First-principles data

r2SCAN+rVV10 predicts that VTi5 (No. 189) has a calculated band gap Eg of 0.00 eV.
WC predicts that W3V2TaC3 (No. 156) has a calculated band gap Eg of 0.00 eV.
HSE06 gives Pb2Si (No. 156) a calculated band gap Eg of 0.00 eV.
r2SCAN+D3(BJ)-ATM gives RuAs4 (P-1) a calculated band gap Eg of 0.63 eV.
HLE16 predicts that RbAsF4 (No. 5) has a calculated band gap Eg of 5.72 eV.
AM05 gives GaAl4NPAs3 (No. 8) a calculated band gap Eg of 0.47 eV.
B1WC gives ZnMgNa2As2 (No. 115) a calculated band gap Eg of 1.08 eV.
PBEsol gives Ni2Ir3La (No. 191) a calculated band gap Eg of 0.00 eV.
HSE06 gives Mo4HfTa (No. 164) a calculated band gap Eg of 0.00 eV.
HSE06 gives MgLiRbSe2 (No. 119) a calculated band gap Eg of 3.48 eV.
HSE06 gives Pt2Si3 (No. 194) a calculated band gap Eg of 0.00 eV.
LDA predicts that AgLuF4 (No. 123) has a calculated band gap Eg of 2.23 eV.
HSE06 gives RbAuF6 (R-3m) a calculated band gap Eg of 4.68 eV.
r2SCAN+rVV10 gives lutetium orthovanadate (No. 63) a calculated band gap Eg of 3.61 eV. Experiment gives LuVO4 (I41/amd) an optical gap of 3.76 eV (at an unstated temperature, by optical absorption, on a single crystal).
r²SCAN gives wurtzite ZnSe (P63mc) (+1% uniaxial strain along [11-20]) a calculated band gap Eg of 1.88 eV. As measured, unstrained ZnSe (wurtzite, P63mc) has a band gap of 2.83 eV.
evGW@r2SCAN predicts that InVF3 (No. 221) (-3% (111) biaxial strain, out-of-plane dimension fixed) has a calculated band gap Eg of 3.09 eV.